Computed values

With PBE0, we obtain for Na2S (P6_3/mmc) a calculated bandgap of 3.36 eV. Calculations on Pb2HfNbO6 (P4/mmm) with PBEsol yield a volume per atom of 13.5 Å3/atom. With PBE, we obtain for high-temperature clinoenstatite (MgSiO3) (C2/c) (ε_[100] = +1%, uniaxial) a calculated minimum direct band gap of 4.713 eV. Experimentally, unstrained MgSiO3 (enstatite, Pbca) has a band gap of 8.8 eV (300 K, normal-incidence specular reflectance). With HSE06@PBE, we obtain for β-tridymite SiO2 (+1.6% biaxial strain parallel to (10-10), zero out-of-plane strain) a calculated minimum direct band gap of 7.084 eV. In the lab, unstrained SiO2 (P42/mnm) shows an optical gap of 8.75 eV (single crystal, 290 K, optical absorption threshold). Calculations on TaYO4 (P2_1) (biaxially strained by +1.6% in the (001) plane) with PBEsol yield a hole effective mass mh* harmonically averaged over directions of 2.250 m0, an energy relative to the unstrained structure of 6.308 meV per atom and a mean biaxial stress (tension positive) of 5.563 GPa. With PBE, we obtain for InCdS2Br (C2/m) a S-wave velocity of the polycrystalline material of 1.871 km/s and a Debye characteristic temperature from elastic data of 212.5 K. With HSE06@PBE, we obtain for a 2D sheet of MoO2Br2 (in-plane εxx = εyy = -0.5%) a calculated minimum direct band gap of 2.631 eV. Calculations on HfZrTi2O8 (I-4) (+1.5% biaxial strain in the (001) plane) with PBE yield a volume per atom of 11.1 Å3/atom.